Calculated properties

Al2NP (R3m), -0.5% uniaxial strain along [1-100] by DFT-PBEsol => frequency of the lowest Γ-point optical mode (negative values denote imaginary frequencies) 147.3 cm-1
fluorite IrO2 (Fm-3m) by WC => electronic DOS in a window of about ±0.2 eV centered on the Fermi energy 0.472 states/eV per atom, average electron speed at the Fermi level 4.593 10⁵ m/s
Ba2LaTaO6 (R-3), +4.5% biaxial strain in the (0001) plane, other dimensions held by DFT-PBE (remark: without LO-TO splitting) => ω_max(Γ) 679 cm-1
silver sulphide (Ag2S) (Cmcm), -2.4% biaxial strain in the (100) plane by PBE0 => calculated E_g^dir 2.421 eV; vs expt.: unstrained Ag2S (P21/c): band gap 1.0 eV (diffuse reflectance spectroscopy)
potassium lithium copper oxide KLi2CuO2 (I4mm) by MACE-MPA-0 (machine-learned potential) => K_0 46 GPa
cesium indium manganese oxide Cs2In2Mn2O7 (P-31m) by PBE+U => magnetic moment 0.61 μ_B/atom
Sn4Pb4C5Ge3 (P3m1) by rev-vdW-DF2 => formation enthalpy 0.91 eV/atom
Cu2SSe (P3m1), -1.5% uniaxial strain along [11-20], other dimensions held by DFT (LDA) => electronic DOS in a window of about ±0.4 eV centered on the Fermi energy 0.321 states/eV per atom
Sn2Pb3Se4Te (I4mm) by PET-MAD-S 1.6 (machine-learned potential) (remark: without LO-TO splitting) => ω_max(Γ) 152 cm-1
lithium bismuth chloride LiBiCl4, freestanding sheet by DFT-PBE => calculated E_g^dir 3.128 eV
HfTiCN (R3m) by PET-OMat-S (machine-learned potential) => volume per atom 11.1 A^3/atom
KScSTe (R3m) by DFT-PBE => hole conductivity effective mass (directional harmonic mean) 0.344 m₀, Voigt–Reuss–Hill shear modulus 24.37 GPa, Hill Young's modulus E_H 60.41 GPa, second-order elastic constant C11 76.31 GPa, second-order elastic constant C12 21.74 GPa